{"formula": "ScLaBiFeO6", "sg": "#146", "case": "+0.8% equibiaxial strain in (0001)", "xc": "PBEsol", "maximum site-projected spin moment [μB]": 3.932, "E(ε) − E(0) [meV atom⁻¹]": 1.393, "⟨σ∥⟩ (tension positive) [GPa]": 2.350}
{"formula": "K2CuV2O7", "sg": "P-421m", "xc": "PBE+U", "maximum site-projected spin moment [μB]": 0.570}
{"formula": "Pb2CrTaO6", "sg": "#225", "xc": "r2SCAN", "maximum site-projected spin moment [μB]": 2.800}
{"formula": "CdCoF4", "sg": "Cmmm", "case": "spins alternating (001) planes", "xc": "PBEsol", "maximum site-projected spin moment [μB]": 2.525, "ΔE vs. the FM-initialized calculation [meV per Co atom]": -9.44}
{"formula": "Cr2AuPb2", "sg": "#141", "xc": "PBE", "maximum site-projected spin moment [μB]": 3.680}
{"formula": "Sr2Ca2Mn3F14", "sg": "#189", "xc": "r2SCAN", "maximum site-projected spin moment [μB]": 4.610}
{"formula": "La2FeGaO6", "sg": "R-3", "xc": "PBE", "remark": "not the ground state", "maximum site-projected spin moment [μB]": 3.771}
{"formula": "RbCdVF6", "sg": "#74", "xc": "PBE+U", "maximum site-projected spin moment [μB]": 1.890}
{"formula": "CsVAs2Te7", "sg": "#5", "xc": "PBE", "maximum site-projected spin moment [μB]": 1.729}
{"formula": "manganese phosphorus trisulfide", "case": "two-dimensional (2D) nanosheet, biaxially strained in plane by +1.5%", "xc": "HSEsol", "maximum site-projected spin moment [μB]": 4.512}
{"formula": "LiFePO4", "sg": "Pnma", "xc": "LDA+U", "remark": "not the ground state", "maximum site-projected spin moment [μB]": 3.612, "observed": "ordered moment = 3.93 μB (olivine, single crystal, for Fe, 10 K, single-crystal neutron diffraction)"}
{"formula": "CoFeTiO5", "sg": "#8", "xc": "HSE06", "remark": "doubtful: the run may have ended in a false, metastable or unconverged electronic or spin state", "maximum site-projected spin moment [μB]": 0.893}
{"formula": "HgMnTe2", "sg": "Cm", "case": "on the lattice of CdMnTe2", "xc": "PBE", "maximum site-projected spin moment [μB]": 4.636}
{"formula": "Pb2VO2F5", "sg": "P-1", "xc": "PBE+U", "maximum site-projected spin moment [μB]": 0.000}
{"formula": "Sr2HfMnO6", "sg": "P4/mmm", "case": "-3% uniaxial strain along [001]", "xc": "PBE+U", "remark": "not the ground state", "maximum site-projected spin moment [μB]": 3.350}
{"formula": "chromium monoxide", "sg": "#131", "case": "+1.6% equibiaxial strain in (001)", "xc": "PBEsol", "maximum site-projected spin moment [μB]": 3.058, "E(ε) − E(0) [meV atom⁻¹]": 1.466, "⟨σ∥⟩ (tension positive) [GPa]": 1.577}
{"formula": "Pb2FeNbO6", "sg": "#25", "case": "ferromagnetic order", "xc": "LDA+U", "maximum site-projected spin moment [μB]": 4.171, "observed": "PbFe0.5Nb0.5O3 (alloy, rhombohedral perovskite, R3): ordered moment = 0.8 μB (polycrystal, for Fe, 77 K, neutron diffraction)"}
{"formula": "K2SrNiN6O12", "sg": "#202", "xc": "AM05", "maximum site-projected spin moment [μB]": 1.383}
{"formula": "KCoO2", "sg": "#82", "case": "-1.5% equibiaxial strain in (001)", "xc": "PBE", "maximum site-projected spin moment [μB]": 2.178, "E(ε) − E(0) [meV atom⁻¹]": 1.446, "⟨σ∥⟩ (tension positive) [GPa]": -0.958}
{"formula": "BaMn2Bi2", "sg": "#139", "xc": "PBEsol", "maximum site-projected spin moment [μB]": 3.700, "DOS within ~0.2 eV of EF [states/eV per atom]": 0.134, "observed": "ordered moment = 3.83 μB (ThCr2Si2-type, single crystal, for Mn, 4 K, single-crystal neutron diffraction)"}
{"formula": "Na3MnCPO7", "sg": "P21/m", "case": "-1% uniaxial strain along [001]", "xc": "PBEsol", "maximum site-projected spin moment [μB]": 4.474, "E(ε) − E(0) [meV atom⁻¹]": 0.423, "uniaxial tensile stress (negative in compression) [GPa]": -1.032}
{"formula": "HfMn6Sn6", "sg": "#191", "xc": "PBEsol", "maximum site-projected spin moment [μB]": 2.244, "observed": "ordered moment = 2.18 μB (powder, for Mn, 2 K, neutron diffraction)"}
{"formula": "Ba4V7O16", "sg": "I-43m", "xc": "r2SCAN", "maximum site-projected spin moment [μB]": 1.720}
{"formula": "MnSnN2", "sg": "#12", "case": "(010)-plane biaxial strain: +2.4%, cell clamped out of plane", "xc": "PBE", "maximum site-projected spin moment [μB]": 4.316, "E(ε) − E(0) [meV atom⁻¹]": 15.07, "⟨σ∥⟩ (tension positive) [GPa]": 8.264}
{"formula": "MnBiScTe4", "case": "sheet", "xc": "RPBE", "maximum site-projected spin moment [μB]": 4.150}
{"formula": "CoBr2", "case": "sheet", "xc": "HSE06", "maximum site-projected spin moment [μB]": 2.625}
{"formula": "MgCuZn4O6", "sg": "P3m1", "xc": "r2SCAN", "maximum site-projected spin moment [μB]": 0.624}
{"formula": "AgCuCr2O4", "sg": "#12", "case": "strained +2.25% in shear between [100] and [010]", "xc": "PBEsol", "maximum site-projected spin moment [μB]": 2.362, "E(ε) − E(0) [meV atom⁻¹]": 0.452}
{"formula": "BaMnSb2", "sg": "#139", "case": "ε_[001] = -0.75%, uniaxial", "xc": "HSE03", "maximum site-projected spin moment [μB]": 4.219, "observed": "BaMnSb2 (I4/mmm): ordered moment = 3.95 μB (for Mn, at 4 K, by neutron diffraction, on a single crystal)"}
{"formula": "CaMn3PtO6", "sg": "#167", "xc": "PBE+U", "maximum site-projected spin moment [μB]": 4.600}
{"formula": "BaFe2SnO6", "sg": "#146", "xc": "SCAN", "maximum site-projected spin moment [μB]": 3.973}
{"formula": "Sr4HfCr3O12", "sg": "#65", "xc": "PBE+U", "maximum site-projected spin moment [μB]": 2.040}